When ordered In0.5Ga0.5As in P3m1 (-0.8% biaxial strain parallel to (0001)) is calculated with GFN1-xTB (tight binding) (remark: without LO-TO splitting), the maximum zone-center phonon frequency (no LO-TO splitting) is 256 1/cm.
When SnCuLu in P63mc is calculated with PBE+SOC, the electronic DOS in a window of about ±0.2 eV centered on the Fermi energy is 0.153 states/eV per atom.
We ran DFT (PBE) on ZrTi3Si4 in Cc (+1.5% biaxial strain in the (001) plane, other dimensions held) and found that its electronic DOS in a window of about ±0.4 eV centered on the Fermi energy is 0.432 states/eV per atom, its total energy per atom referenced to zero strain is 7.296 meV per atom and its mean in-plane stress σ∥ (positive = tensile) is 4.785 GPa.
When 1T-hafnium diselenide is calculated with PBE+D3(BJ), the computed direct band gap is 1.378 eV. In the lab, it shows a smallest direct gap of 2.02 eV (1T, reflectivity).
We ran DFT (PBE) on tetragonal perovskite AgCsF3 and found that its electronic DOS in a window of about ±0.2 eV centered on the Fermi energy is 0.220 states/eV per atom.
When Sb in Pm-3m is calculated with PET-MAD-S 1.6 (machine-learned potential), the V/N is 29.3 Å^3/atom. When Sb (Pm-3m) is measured, the volume is 31.55 Å³/atom (diffraction).
When Ti2ZrSr3O9 in Cmmm is calculated with MACE-MPA-0+D3(BJ) (machine-learned potential) (remark: without LO-TO splitting), the maximum zone-center phonon frequency (no LO-TO splitting) is 836 1/cm.
When Ir2RuWO8 in Pmmm is calculated with DFT (PBE), the electronic DOS in a window of about ±0.4 eV centered on the Fermi energy is 0.473 states/eV per atom.